DFT results

| Compound | Space group | System | experiment | Functional | Remark | Result |
|---|---|---|---|---|---|---|
| Janus SnSSe | - | -1.6% (0001) biaxial strain | - | PBE+D3(BJ) | - | mean atomic volume 23.6 Å3/atom |
| CdSiSe3 | Cm | 1.5 GPa | - | HSE06@PBE | - | computed lowest direct band-gap energy E_dir 1.144 eV |
| KTaO2S | P4/mmm | 5 GPa | - | DFT (PBE) | - | computed lowest direct band-gap energy E_dir 1.025 eV |
| ordered GaP0.5As0.25Sb0.25 | Cm | - | - | DFT (PBEsol) | without LO-TO splitting | highest Γ-point phonon frequency 362 1/cm |
| HfMnGa2 | Cmmm | - | - | PET-OMat-S (machine-learned potential) | - | mean atomic volume 16.4 Å3/atom |
| Sc2GaN3 | I4/mmm | - | - | PET-OMat-S (machine-learned potential) | without LO-TO splitting | highest Γ-point phonon frequency 639 1/cm |
| HfSn3O8 | P2/m | - | - | SCAN | - | directionally averaged hole effective mass (harmonic mean) 1.579 m_0 |
| NiAuSn8 | C222 | +2.4% (100) biaxial strain | - | DFT (PBEsol) | - | longest Ni–neighbour distance in the first coordination sphere 2.739 Å; εzz (z normal to the (100) plane) -1.447 % |
| BiSb3Se2Te4 | Pm | - | - | PET-MAD-S 1.6+D3(BJ) (machine-learned potential) | - | mean atomic volume 31.4 Å3/atom |
| orthorhombic MoGe2 | - | ε_[100] = +1.2%, uniaxial | MoGe2 (Pnma): a = 6.343, b = 3.451, c = 8.582 Å (diffraction, on the paper's own axes); unstrained MoGe2 (β, MoSi2 type, I4/mmm): density = 8.91 g/cm³ (X-ray) | DFT (PBEsol) | - | cell parameter a 6.399 Å; b-axis length 3.422 Å; c lattice constant 8.533 Å; ρ 8.575 g cm⁻³; ⟨dNN⟩ 2.582 Å; minimum first-shell coordination distance d_min of Mo 2.561 Å |
| ordered Sr2Hg0.5Cd0.5Ge | R-3m | -3% (11-20) biaxial strain, out-of-plane dimension fixed | - | DFT (PBE) | - | strain energy 14.77 meV/atom; average in-plane stress (σxx + σyy)/2 (tensile > 0) -2.740 GPa |
| TaSbO5 | P1 | P1-ordered, unlike-pair fraction 33% | - | mBJ | - | computed VBM–CBM gap 3.26 eV |
| GeIn3SbSe7 | P3m1 | on the lattice of GeBi3SbSe7 | - | HSEsol | - | computed lowest direct band-gap energy E_dir 0.998 eV |
| InCoTeSe | P3m1 | - | - | PET-OMat-S (machine-learned potential) | without LO-TO splitting | highest Γ-point phonon frequency 222 1/cm |
| TaIr3O8 | Cmmm | -1.5% uniaxial strain along [001] | - | DFT (PBE) | - | cell parameter a 6.558 Å; b-axis length 6.668 Å; c lattice constant 6.196 Å; ρ 10.86 g cm⁻³; ⟨dNN⟩ 1.997 Å; minimum first-shell coordination distance d_min of Ir 1.991 Å |
| Co3NiSiGe | Pm | +3% (010) biaxial strain | - | DFT (PBE) | - | net spin moment 0.29 μB/atom |
| CuSnO2 | P4/nmm | - | - | PBE+D3(BJ) | - | mean atomic volume 14.4 Å3/atom |
| ordered Mg0.5Zn0.5O | P3m1 | - | Mg0.5Zn0.5O (alloy, P63mc): band gap = 4.5 eV (film) | r²SCAN+rVV10 | - | computed lowest direct band-gap energy E_dir 2.050 eV |
| Ni3Ag3Sn2 | P-4m2 | - | - | WC | - | electronic density of states near the Fermi level (within about 0.2 eV) 0.522 states/eV per atom |
| InTe | P63/mmc | -3.6% (0001) biaxial strain | - | PBE+D3 | - | lowest q = 0 optical phonon frequency ν_opt (minus sign if imaginary) 14.29 1/cm |
| BiInO3 | R-3 | - | BiInO3 (Pna21): volume = 13.99 Å³/atom (diffraction) | SevenNet-0+D3(BJ) (machine-learned potential) | - | mean atomic volume 14.5 Å3/atom |
| HfO2 | - | sheet, on the lattice of PtO2 | - | DFT (PBE) | - | computed VBM–CBM gap 4.85 eV |
| ordered MgSn0.5Ge0.5O3 | R3 | - | - | DFT (r2SCAN) | - | computed lowest direct band-gap energy E_dir 3.765 eV |
| PbSbAsO6 | P-31c | +1.2% (0001) biaxial strain | - | DFT (PBEsol) | - | cell parameter a 5.201 Å; c lattice constant 10.67 Å; ρ 6.642 g cm⁻³; ⟨dNN⟩ 1.965 Å; minimum first-shell coordination distance d_min of Sb 2.014 Å; longest Sb–neighbour distance in the first coordination sphere 2.014 Å |